When the (111) surface of alpha-Sn in Fd-3m (11.3 Å film, hydrogen-capped) is calculated with DFT-PBE, the calculated band gap is 0.19 eV. In experiments on bulk Sn (α (gray tin), Fd-3m), the band gap is 0.0 eV (zero-gap).

When Na2SeO4 (disodium selenate) in Fddd, #70 is calculated with DFT-r2SCAN, the calculated band gap is 4.38 eV.

We ran DFT-PBEsol on the (010) surface of V2HfTa2C5 in Imm2 (6.6 Å film) and found that its calculated band gap is 0.00 eV.

When a two-dimensional (2D) nanosheet of MoSTe in P-3m1, #164 (2 layers) is calculated with DFT-HSE06, the calculated band gap is 1.34 eV.

We ran PBE0 on ZnCdHfGeO6 in R3 and found that its calculated band gap is 4.73 eV.

We ran DFT-r2SCAN on fcc gold (111) (9.5 Å film) and found that its calculated band gap is 0.00 eV. In experiments on bulk Au (Fm-3m), the band gap is 0 eV (a metal, no gap).

We ran revPBE+D3 on Zn3CdSe2S2 in Pm and found that its calculated band gap is 1.75 eV.

We ran HSEsol on B2 GaIr (110) (8.7 Å film) and found that its calculated band gap is 0.00 eV.

When Li2TaNbO6 in R3 is calculated with HSE06+D3(BJ), the calculated band gap is 5.06 eV.

When tetragonal barium dioxide (110) (10.7 Å film) is calculated with HSE06@PBE (remark: doubtful: the cell, or its vacuum, may be too small for this result), the calculated band gap is 3.72 eV.

We ran DFT-PBEsol on CdHgSSe (11-20) in R3m, #160 (4.2 Å film) and found that its calculated band gap is 1.53 eV.

When a (110) slab of CaCrO4 (calcium chromate(VI)) in I41/amd, #141 (10.4 Å film) is calculated with WC (remark: doubtful), the calculated band gap is 2.21 eV.